In the lab, GeSe (Pnma) shows an electron affinity of 4.27 eV (ionisation energy less the band gap). According to DFT-HSE06, a sheet of rhombohedral germanium selenide (2 layers) (remark: doubtful) has a CBM depth below vacuum of 4.43 eV.

At the DFT-PBEsol level, the AgCrSeTe (11-20) surface (R3m, #160) (8.6 Å film) shows an E_surf of 0.15 J/m2.

At the PET-OMAD-S (machine-learned potential) level, a sheet of Si3C5 (remark: doubtful: the cell and its end members may not have kept one structure) shows a ΔE_mix vs. isostructural 2D C and 2D Si of 268.6 meV per atom.

According to DFT (LDA), the RuIr (11-20) surface (R-3m, #166) (8.1 Å film) (remark: doubtful: it includes the strain energy of another functional's geometry) has an E_surf of 3.57 J/m2.

According to DFT-PBEsol, famatinite Cu3SbS4 (I-42m, #121) has a D(E) averaged from about 0.4 eV below to about 0.4 eV above E_F of 0.320 states/eV per atom.

According to DFT-PBE, the Ti2N2O (010) surface (Cmc21, #36) (9.1 Å film) has a nearest-neighbor distance averaged over all atoms of 1.825 Å, a film thickness measured between the outermost atomic centers of 8.809 Å and a minimum distance between any two atoms of 1.762 Å.

At the DFT-r2SCAN level, a (001) film of CuZr2 (about 11 Å thick) shows a WF of 3.85 eV.

According to DFT-PBE, ordered PbCdSe0.5S1.5 (I4/mmm, #139) (remark: doubtful: it includes the strain energy of another functional's geometry) has an E_f of -0.54 eV/atom.

According to r2SCAN+rVV10+SOC, a sheet of NbWS4 (Cm, #8) (1 layer) has a D(E) averaged from about 0.2 eV below to about 0.2 eV above E_F of 0.421 states/eV per atom.

At the revPBE+D3(BJ) level, the ordered Mg0.5Cd0.5Se (11-20) surface (R3m, #160) (6.4 Å film) shows a computed E_g of 2.15 eV.

At the DFT-PBEsol level, Cl substituting for Se (next to 4 Cd and 2 Mg) in Mg2SnCdSe4 (P4/mmm) (12.5% Cl) shows a lattice parameter along the a axis of 4.024 Å, a c-axis lattice parameter of 11.27 Å, an average nearest-neighbor distance at the 6-coordinate dopant site of 2.861 Å and a ΔV_atom/V_atom of 0.921 %.

At the DFT (LDA) level, the (10-10) surface of WTiC2 (R-3m) (3.5 Å film) shows a WF of 4.21 eV.